Computed values

NaIn2I3(001) surface (space group Immm), thickness t = 7.2 Å by DFT-r2SCAN → VBM depth below vacuum 5.30 eV
Ga3Al2P5 (space group Imm2), (100) surface, 3.9 Å film by DFT-PBEsol → VBM depth below vacuum 5.78 eV
Al2Te5 (space group C2/m), sheet, 3 layers by rVV10 → VBM depth below vacuum 4.95 eV
rock-salt SnSe (space group Fm-3m), (001) surface, 14.9 Å film by DFT-HSE06 → VBM depth below vacuum 4.01 eV; vs lab value: SnSe (orthorhombic (GeS-type, Pnma)): ionisation energy = 4.92 eV ((100) face, XPS secondary cut-off)
ordered AgIn0.5Ga0.5SeTe(100) surface (space group C2), thickness t = 6.2 Å by r2SCAN+D4 (remark: doubtful: the cells may differ in a second way, such as a distortion that only some of them made, so their differences needn't come from the stated change) → VBM depth below vacuum 5.52 eV
K2HOBr (space group P21/m), (100) surface, 19.0 Å film by PBE0@PBE → VBM depth below vacuum 6.23 eV
vanadium dioxide(100) surface (space group P-1), thickness t = 9.2 Å by DFT-r2SCAN → VBM depth below vacuum 6.38 eV
ZrS2Br2 (space group C2/m), two-dimensional crystal, 1-layer-thick film by rVV10 → VBM depth below vacuum 6.31 eV
RbCaSb(100) surface (space group P4/nmm), thickness t = 8.0 Å by DFT (LDA) → VBM depth below vacuum 3.12 eV
CuSnSbSe3(001) surface (space group P21/m), thickness t = 8.7 Å by HISS → VBM depth below vacuum 4.97 eV
Cs2PaF7 (space group C2/c), (001) surface, 10.4 Å film by DFT-r2SCAN → VBM depth below vacuum 8.23 eV
Sn2PtSe6 (space group P-31m), sheet, 1 layer by vdW-DF2 → VBM depth below vacuum 6.33 eV